First-principles data

- Zn2SeTe (P-4m2): PET-OMAD-S (machine-learned potential) bulk modulus 55 GPa
- ordered HgS0.5Se0.25Te0.25 (P1, No. 1), P1 order with 58% unlike pairs: PET-OMat-S (machine-learned potential) bulk modulus 42 GPa
- hcp K (P63/mmc, No. 194): MACE-MPA-0 (machine-learned potential) bulk modulus 3 GPa [experimental value: K (Im-3m): bulk modulus 3.1 GPa (293 K)]
- CaZn3O4 (I-42m, No. 121): GGA-PBEsol bulk modulus 125 GPa
- Y2AlN3 (P63mc, No. 186), on the lattice of In2AlN3: GGA-PBEsol bulk modulus 192 GPa
- K2TaBiO6 (Fm-3m, No. 225): MACE-MPA-0 (machine-learned potential) bulk modulus 121 GPa
- Nb2CuCo (P4/mmm, No. 123): MACE-MPA-0 (machine-learned potential) bulk modulus 160 GPa
- PbO (Fm-3m, No. 225): MACE-MPA-0 (machine-learned potential) bulk modulus 94 GPa [experimental value: PbO (massicot, Pbcm): bulk modulus 22.7 GPa (single crystal, isothermal, single-crystal XRD compression)]
- L10 PdMn (P4/mmm): GGA-PBE (remark: not the ground state) bulk modulus 134 GPa
- MnFeCoNi (Pmm2, No. 25): MEAM (force field) bulk modulus 187 GPa
- CsCl-type TiCu, on the lattice of TiRu: GGA-PBE bulk modulus 131 GPa
- Ti4CN3 (Pm-3m, No. 221): GFN1-xTB (tight binding) bulk modulus 246 GPa
- beta-CoAl: r²SCAN bulk modulus 196 GPa [experimental value: bulk modulus 162 GPa (CsCl type)]
- Al8P3As5 (Pm): GGA-PBEsol bulk modulus 78 GPa
- InBNP (R3m): SevenNet-l3i5+D3(BJ) (machine-learned potential) bulk modulus 150 GPa
- TiMoAl6 (C2/m, No. 12): PET-OMat-S (machine-learned potential) bulk modulus 121 GPa
- PbSi9 (R3m, No. 160): PET-OMat-S (machine-learned potential) bulk modulus 73 GPa
- CaTiO3 (Pm-3m, No. 221), on the lattice of SrTiO3: PET-OMAD-S+D3(BJ) (machine-learned potential) bulk modulus 162 GPa [experimental value: CaTiO3 (perovskite, Pnma): bulk modulus 177 GPa (adiabatic aggregate value)]
- Pb2SnSe3 (P-3m1, No. 164): GGA-PBEsol bulk modulus 54 GPa
- ordered HgS0.5Se0.5 (R3m, No. 160): r²SCAN bulk modulus 53 GPa
- wurtzite BP: GFN1-xTB (tight binding) bulk modulus 163 GPa [experimental value: BP (F-43m): bulk modulus 173 GPa]
- SnTe (R3m): GGA-PBEsol bulk modulus 49 GPa [experimental value: SnTe (Fm-3m): bulk modulus 37.8 GPa (isotropic average of measured elastic constants)]
- LaPb2TaO6 (C2/m, No. 12): MACE-MPA-0 (machine-learned potential) bulk modulus 105 GPa
- Mn3Pd3AsP2 (P-6, No. 174): PET-OMat-S (machine-learned potential) bulk modulus 95 GPa
- PbSiGe2 (P-4m2, No. 115): PET-OMAD-S (machine-learned potential) bulk modulus 54 GPa
- MgZn5Te6 (Pmm2): PET-OMAD-S (machine-learned potential) bulk modulus 46 GPa
- Hf4CNS2 (P312, No. 149): MACE-MPA-0 (machine-learned potential) bulk modulus 171 GPa
- In3GaTe4 (P3m1): r2SCAN+D3(BJ) bulk modulus 23 GPa
- PtCuAl4 (P4/mmm, No. 123): MACE-MPA-0 (machine-learned potential) bulk modulus 106 GPa
- AgCuGeTe3 (Cm, No. 8): SevenNet-l3i5 (machine-learned potential) bulk modulus 43 GPa
- Tl2InGaSe4 (I-42m): GGA-PBEsol bulk modulus 32 GPa
- ZrN (Fm-3m, No. 225), on the lattice of TiN: GGA-PBE bulk modulus 619 GPa [experimental value: unstrained ZrN (cubic rocksalt, Fm-3m): bulk modulus 249 GPa]